Computed values

1. scheelite-type barium tungsten oxide (space group I41/a, #88), Ag incorporated on the W sublattice (AgW), 1 of 8 replaced: AM05 net spin moment of the cell 3 μB, largest spin moment on one atom 0.513 μB
2. Au2In2SnSb (space group P-4m2, #115), Bi incorporated on the Sb sublattice (BiSb), 1 of 4 replaced: optB88-vdW (remark: doubtful: it includes the strain energy of another functional's geometry) substitution energy -0.02 eV
3. BaZrN2, (100)-oriented slab, roughly 10 Å in thickness, outermost Ba sites occupied by Sr: HSE06 ionization potential 3.38 eV
4. Rb2In2SeS3 (space group Pm, #6): HSE06 theoretical band gap 2.43 eV
5. Ba2TmCu3O6 (space group P4/mmm, #123): HSE06 (remark: doubtful) theoretical band gap 0.56 eV
6. AgCu2PS4 (space group Pmn21, #31), Se incorporated on the S sublattice (SeS) (site 1 of 3), 1 of 16 replaced: PBEsol substitution energy 0.42 eV
7. ordered In0.5Al0.5P (space group Aem2, #39), neutral Al self-interstitial (Al_i), 32-atom simulation cell: HSE06 theoretical widest gap near the Fermi level 0.952 eV, theoretical gap between filled and empty levels 0.000 eV [lab value: In0.5Al0.5P (alloy, F-43m): smallest direct gap = 2.69 eV (film, 5 K)]
8. WV2O6 (space group P42/mnm), N substituting for O (site 2 of 2), 4.17% N: r2SCAN density of states within about 0.4 eV of the Fermi level 0.330 states/eV per atom, spin polarisation near the Fermi level 99.11 %, net spin moment of the cell 15 μB, largest spin moment on one atom 1.566 μB
9. MgV2O5 (space group Cmcm, #63): HSE06 theoretical widest gap near the Fermi level 3.510 eV, theoretical gap between filled and empty levels 3.510 eV, largest spin moment on one atom 0.775 μB
10. CaRuPb2O6 (space group P21/c, #14): r2SCAN mean distance from Ca to its 6 nearest neighbours 2.326 Å
11. cadmium diarsenide (space group I4122, #98), W incorporated on the Cd sublattice (WCd), 1 of 8 replaced: BLYP (remark: doubtful: the moment doesn't fit the electron count, so bands are partly filled on this k-mesh) net spin moment of the cell 1.48 μB, largest spin moment on one atom 1.039 μB
12. Ga2AlBAs4 (space group R3m, #160): PBEsol lowest optical phonon at the zone centre (negative if imaginary) 51.53 cm⁻¹
13. WInO4(010) surface (space group P21/c, #14), 7.2 Å thick: HSE06 theoretical band gap 0.00 eV
14. ordered MoGe0.5Si1.5 (space group P4mm, #99): TPSS density of states within about 0.4 eV of the Fermi level 0.136 states/eV per atom
15. USb2O6 (space group C2/m), sheet, 2 layers: TASK electron affinity 4.07 eV
16. NbFe3Ga2 (space group P-3m1): PBEsol lowest optical phonon at the zone centre (negative if imaginary) 95.84 cm⁻¹
17. Pt2Cu (space group Pnma, #62): MEAM (force field) volume 14.2 Å³/atom
18. ordered W0.6875Mo0.3125 (space group Pm, #6), neutral W vacancy defect (VW) (site 3 of 8), tungsten-rich, 32 atoms/cell: PET-OMat-S (machine-learned potential) formation energy 3.30 eV
19. zinc orthosilicate-II, Mo incorporated on the Si sublattice (MoSi), 1 of 6 replaced: HSE06 substitution energy 4.91 eV
20. tetragonal scheelite bismuth vanadium tetraoxide, Co incorporated on the Bi sublattice (Co_Bi), 1 of 4 replaced: r2SCAN+rVV10 substitution energy 2.85 eV
21. zirconium boride, (10-11)-oriented slab, roughly 13 Å in thickness, outermost Zr sites occupied by Ti: r2SCAN density of states within about 0.2 eV of the Fermi level 0.223 states/eV per atom
22. GdPd2Si2 (space group Fmmm, #69): SevenNet-0 (machine-learned potential) volume 17.4 Å³/atom
23. Ni2CuAl4(11-20) surface (space group R-3m, #166), 8.1 Å thick: HSE06 work function 4.64 eV
24. zirconium tritelluride (space group P21/m, #11): r2SCAN+D3(BJ) formation energy -0.83 eV/atom
25. ordered Zr1.25Ti0.75N (space group Pmm2, #25), neutral N vacancy defect (VN) (site 3 of 4), 36-atom supercell, elemental reference states: r2SCAN+D3(BJ) formation energy 4.68 eV
26. HfZr3Se6Te2 (space group P3m1, #156), Bi incorporated on the Se sublattice (BiSe) (site 2 of 6), 1 of 18 replaced: rVV10 substitution energy 2.58 eV
27. PtNiAl2 (space group Fm-3m), (110) surface, 10.5 Å film: HSE06 (remark: doubtful: it includes the strain energy of another functional's geometry) surface energy 1.42 J/m2
28. MgZn3S2Te2 (space group Pm, #6), P incorporated on the S sublattice (PS) (next to 1 Mg and 3 Zn), 1 of 8 replaced: HSE06 theoretical gap between filled and empty levels 0.000 eV
29. tungsten hemiboride (space group I4/mcm, #140): PBEsol density of states within about 0.4 eV of the Fermi level 0.540 states/eV per atom
30. dicopper tin trisulfide(010) surface (space group Imm2, #44), 22.8 Å thick: r2SCAN+SOC theoretical band gap 0.00 eV
31. MgScNi (space group Cmcm, #63): HSE06 density of states within about 0.2 eV of the Fermi level 0.494 states/eV per atom
32. CrPd14Te (space group P4/mmm), neutral Te-on-Pd antisite (site 3 of 5), 32-atom cell, from the pure elements: rMS-RPBEl (remark: doubtful: it includes the strain energy of another functional's geometry) formation energy -1.36 eV